PET-MAD-S 1.6 (machine-learned potential) run on Y3RuTl3Ge2 in P-62m finished: VRH shear modulus G = 38.56 GPa, Young's modulus (Voigt–Reuss–Hill average) = 99.04 GPa, single-crystal elastic constant C11 = 118.7 GPa, single-crystal elastic constant C12 = 48.32 GPa, single-crystal elastic constant C13 = 57.90 GPa, single-crystal elastic constant C33 = 123.8 GPa
PBEsol run on Co3FeV2 in C2 finished: density = 8.432 g/cm^3, mean nearest-neighbor separation = 2.453 Å, a-axis lattice constant = 4.288 Å, lattice constant b = 7.595 Å, cell length c = 4.271 Å, interaxial angle β in the conventional cell = 108.7 deg
PBEsol run on CsTlIn2ICl3 in Pm (remark: without LO-TO splitting) finished: highest-frequency Γ mode without LO–TO splitting = 148 1/cm
GW (G0W0 from r2SCAN) run on cubic PbCsBr3 finished: calculated band gap = 2.87 eV
PBEsol run on Ru3YSi2 in P6/mmm, -2% biaxial strain in the (10-10) plane finished: calculated band gap = 0.00 eV
r2SCAN+rVV10 run on AuPtTaMg in P4mm finished: electronic density of states near the Fermi level (within about 0.2 eV) = 0.524 states/eV per atom, avg. Fermi velocity vF = 5.650 10⁵ m/s
LDA run on GaS in Pnnm finished: volume = 19.0 Å³/atom [expt.: GaS (P63/mmc): volume = 21.57 Å³/atom (diffraction)]
r2SCAN run on Ba3OS2 in P-3m1, P-3m1 order with 33% unlike pairs finished: calculated band gap = 2.47 eV
r2SCAN run on inverse Heusler GaFeMn2 in F-43m (remark: doubtful) finished: lowest optical-branch frequency at the BZ center (negative for an imaginary mode) = 187.5 1/cm
PET-OMAD-S (machine-learned potential) run on GaSc3Y2N6 in Pm finished: E_form = -1.63 eV atom⁻¹
LDA run on PdIn5 in P4/mmm finished: electronic density of states near the Fermi level (within about 0.2 eV) = 0.367 states/eV per atom
PBEsol run on HgAsP in P3m1 finished: single-crystal elastic constant C13 = 18.13 GPa, single-crystal elastic constant C33 = 12.60 GPa, single-crystal elastic constant C44 = 2.93 GPa, Poisson's ratio νH in the Hill approximation = 0.303
LDA run on 3R-NbS2 in R3m (remark: doubtful: the average over energy may be far from the value at the Fermi level itself, and can even change the other way) finished: electronic density of states near the Fermi level (within about 0.2 eV) = 0.885 states/eV per atom
HSE06 run on Sc4Ag2ZnAl in R-3m finished: E_form = -0.37 eV atom⁻¹
PBEsol run on CdZn2S3 in Cmc2_1 finished: average electron effective mass = 0.15 mₑ
r2SCAN run on Cu2FeAl2 in I4/mmm finished: E_form = -0.23 eV atom⁻¹
MVS run on LaSeCl in Pnma finished: calculated band gap = 1.89 eV
LDA run on ZrAu3NaSe2S2 in Cmm2 finished: volume = 23.7 Å³/atom
HISS run on BiIrTi6 in Pm-3, at 6 GPa finished: electronic density of states near the Fermi level (within about 0.2 eV) = 0.273 states/eV per atom
MGGAC run on AlGa3Pt4Sr2 in P-4m2, -1% uniaxial strain along [001] finished: electronic density of states near the Fermi level (within about 0.2 eV) = 0.519 states/eV per atom
PBEsol run on FePdPt2Ni4 in P-4m2 finished: electronic density of states near the Fermi level (within about 0.4 eV) = 1.210 states/eV per atom, spin polarization near EF = -39.79 %, largest atomic spin magnetic moment = 2.899 μ_B
EAM (force field) run on Al5W in R32, +1% biaxial strain in the (10-10) plane finished: volume = 17.2 Å³/atom
r2SCAN run on Ru2AgCu3 in Amm2, +3% uniaxial strain along [001] finished: volume = 13.5 Å³/atom
PBEsol run on In6ZnBa in P4/mmm finished: E_form = -0.23 eV atom⁻¹